DFT results

We ran DFT-PBEsol on nickel disilicide (NiSi2) [P-3m1, #164] and found that its lattice parameter a is 2.852 Å, its c-axis length is 5.283 Å, its ρ_calc is 5.124 g/cm3, its mean nearest-neighbour distance is 2.343 Å and its closest atom–atom distance is 2.343 Å. Experimentally, NiSi2 (Fm-3m) has a density of 4.83 g/cm³.
When a neutral P-on-Ga antisite (next to 3 As and 1 P) in Ga3PAs2 [Imm2] (30-atom cell) is calculated with r2SCAN+D3(BJ)-ATM, the calculated width of the largest electronic gap close to EF is 0.745 eV and the calculated E_gap (HOMO-LUMO) is 0.333 eV.
We ran DFT-PBE on the (010) surface of NbTiSi4 [Amm2, #38] (7.0 Å film) (remark: doubtful: it includes the strain energy of another functional's geometry) and found that its surface energy is 1.79 J m-2.
When a neutral Se vacancy (site 1 of 3) in Ga4Se3S [P3m1] (32-atom cell, from the pure elements) is calculated with DFT (LDA) (remark: doubtful: it includes the strain energy of another functional's geometry), the defect formation energy is 3.02 eV.
We ran HSE06@PBE on α-Si3N4 [P31c] and found that its calculated width of the largest electronic gap close to EF is 6.128 eV and its calculated E_gap (HOMO-LUMO) is 6.128 eV. In the lab, Si3N4 (P31c) shows an optical gap of 5.6 eV (powder, diffuse reflectance edge).
We ran DFT-PBEsol on the (11-20) surface of Ga2NAs [R3m, #160] (5.4 Å film) and found that its surface energy is 0.48 J m-2.
When SnMnCa [P4/nmm, #129] is calculated with DFT-PBEsol (remark: not the ground state), the net magnetization is 1.24 μ_B/atom.
When Mg substituting for Sn (site 5 of 5) in Si6GeSn5 [P3m1] (1 in 15) is calculated with rev-vdW-DF2, the calculated E_gap (HOMO-LUMO) is 0.000 eV.
We ran r2SCAN+SOC on the (100) surface of Cu2TlSe2 [I4/mmm] (7.6 Å film) and found that its work function Φ is 5.18 eV.
When Cs2Ga2Te3S [P1] is calculated with DFT-PBE, the electron band mass is 0.66 m_0.
We ran PBE+D3(BJ) on v_Zr^{0} in zirconium nitride iodide (ZrNI) [R-3m, #166] (24-atom cell) (remark: doubtful: the moment doesn't fit the electron count, so bands are partly filled on this k-mesh) and found that its total spin moment per cell is 1.842 μ_B and its largest atomic spin magnetic moment is 0.356 μ_B.
When magnesium hafnate (MgHfO3) [R3c, #161] is calculated with DFT-PBEsol, the volume per atom is 11.4 Å³/atom.
When In_P^{0} (site 2 of 2) in Ga3In3P2Sb4 [P2, #3] (24-atom cell) is calculated with DFT-PBE, the average displacement of first-nearest-neighbor atoms away from the defect site is 0.163 Å and the maximum host-atom displacement Δr_max is 0.274 Å.
When the (110) surface of Ni4Mo [I4/m, #87] (4.1 Å film) is calculated with WC, the calculated E_gap is 0.00 eV. In experiments on bulk Ni4Mo (I4/m), the band gap is 0 eV (metallic, no gap).
When Hf substituting for Zr in ZrCl3 [P63/mcm] (16.7% Hf) is calculated with r2SCAN+D3(BJ), the density of states within about 0.4 eV of the Fermi energy is 0.219 states/eV per atom.
When v_Mo^{0} (next to 5 Se and 1 Te) in Mo2W2Se7Te [Pm, #6] (24-atom cell, from the pure elements) is calculated with PET-OMat-S (machine-learned potential) (remark: doubtful: it includes the strain energy of another functional's geometry), the defect formation energy is 4.24 eV.